Simulation summary

DFT-PBEsol run on B-type Gd2O3, under biaxial strain of -3.6% in the (001) plane, other dimensions fixed finished: magnetic moment = 2.80 μ_B/atom
MACE-MPA-0 (machine-learned potential) run on L12 MnPd3 [Pm-3m] finished: cell volume per atom = 15.4 Å³ per atom; vs expt.: MnPd3 (I4/mmm): volume = 14.83 Å³/atom (diffraction)